First-principles data

Q: What does PBEsol+DMFT give for TiAlCo2 (space group P4/mmm)?
A: The maximum dynamically screened moment of a d shell in the paramagnetic state is 0.281 μ_B, the max. d-shell μ_inst is 1.595 μ_B and the mass enhancement m*/m is 1.548.

Task: estimate the DFT-PBEsol result for aluminium vanadate (AlVO4) (space group Cmcm).
Answer: computed minimum direct band gap 3.155 eV

Q: What does DFT-PBEsol give for ordered YTe0.5Se1.5 (space group P-4m2) (remark: without LO-TO splitting)?
A: The top zone-centre optical mode is 206 cm⁻¹.

Q: What does TASK give for ordered Cs0.5Rb0.5BiF4 (space group C2) (remark: doubtful)?
A: The direction-averaged hole mass mh (harmonic mean) is 2.406 m_e.

Q: What does r²SCAN+D3(BJ) give for MgTe (space group R-3m) (-1% uniaxial strain along [11-20])?
A: The mean atomic volume is 33 Å3/atom.
In experiments on unstrained MgTe (P63mc), the volume is 33.00 Å³/atom (diffraction).

Q: What does DFT-HSE06 give for Nb4Rh (space group I4/m)?
A: The average DOS within approximately ±0.2 eV of the Fermi level is 0.515 states/eV per atom.

Task: estimate the DFT (LDA) result for ZrTiAg (space group I4mm).
Answer: average DOS within approximately ±0.2 eV of the Fermi level 0.771 states/eV per atom and ⟨vF⟩ 3.164 10⁵ m/s

Task: estimate the optB86b-vdW result for MgPdInSn (space group P3m1).
Answer: mean atomic volume 23 Å3/atom

Q: What does revTPSS give for ordered Mg0.5Cd0.25Zn0.25O (space group P-4m2) (under an applied pressure of 2 GPa)?
A: The computed energy gap is 1.4 eV.

Q: What does PET-OMAD-S (machine-learned potential) give for BeZn3S2Se2 (space group Amm2)?
A: The modulus of rigidity (Hill average) is 34.73 GPa, the E_VRH is 89.70 GPa, the isotropic Poisson ratio (VRH) is 0.291, the polycrystalline P-wave velocity is 5.076 km/s, the polycrystalline transverse sound velocity is 2.755 km/s and the Debye temperature derived from elastic moduli is 340.7 K.

Q: What does DFT-r2SCAN give for Ti3S (space group Cmcm)?
A: The formation energy is -0.9 eV per atom.

Q: What does DFT-r2SCAN give for Zr4PdAu (space group P4/mmm)?
A: The mass density is 8.987 g cm⁻³, the average distance from each atom to its closest neighbor is 2.941 angstrom, the lattice constant a is 3.317 angstrom, the c is 11.22 angstrom and the average Au-site bond length (8 nearest neighbors) is 2.984 angstrom.